DFT results

According to HSE06, WP2 (Immm) has a calculated E_gap of 0.0 eV. Experiment gives WP2 (Cmc21) a band gap of 0 eV (a metal, no gap).

At the HSEsol level, MoMnFeAl (P4mm) (+1.2% biaxial strain in the (100) plane) shows a calculated E_gap of 0.0 eV.

At the RS-DDH+SOC level, ordered Cs1.5Rb0.5Te (P-4m2) shows a calculated E_gap of 3.3 eV.

According to HSE12s, ordered In1.5Ga0.5NAs (Cm) has a calculated E_gap of 0.0 eV.

At the DD-r2SCANH level, BaMg5P4 (P-3m1) (+0.75% uniaxial strain along [1-100]) shows a calculated E_gap of 1.8 eV.

According to HSEsol, LaAgCdAs2 (P3m1) has a calculated E_gap of 1.0 eV.

At the PBEsol+DMFT level, YRuGa5 (P4/mmm) shows a calculated E_gap of 0.0 eV.

At the LDA level, BaHfIrAl (F-43m) shows a calculated E_gap of 0.0 eV.